{"formula": "tetragonal Sr2Pt4AgSb3", "sg": "P-4m2", "case": "-4.5% [001] uniaxial strain", "xc": "DFT (PBEsol)", "volume per atom [Å³ per atom]": 22}
{"formula": "RuGaO3", "sg": "R-3", "xc": "SevenNet-0 (machine-learned potential)", "volume per atom [Å³ per atom]": 10}
{"formula": "triclinic FeCo3Pd", "sg": "P-1", "case": "P-1 ordered phase, 75% dissimilar pairs", "xc": "DFT (PBEsol)", "volume per atom [Å³ per atom]": 12}
{"formula": "tetragonal Ag5Al4", "sg": "I4/mmm", "xc": "DFT (PBEsol)", "volume per atom [Å³ per atom]": 16}
{"formula": "hexagonal HgP2", "sg": "P63/mmc", "case": "+3% equibiaxial strain in (0001)", "xc": "rev-vdW-DF2", "volume per atom [Å³ per atom]": 23}
{"formula": "orthorhombic Mn13Fe3", "sg": "Amm2", "case": "+1.2% equibiaxial strain in (100)", "xc": "MEAM (force field)", "volume per atom [Å³ per atom]": 12}
{"formula": "cubic Au2Pb", "sg": "Fm-3m", "xc": "DFT (r2SCAN)", "volume per atom [Å³ per atom]": 25, "experimental value": "Au2Pb (Fd-3m): volume 20.75 Å³/atom (diffraction)"}
{"formula": "BaSrCoVO6", "sg": "F-43m", "xc": "DFT (r2SCAN)", "volume per atom [Å³ per atom]": 11}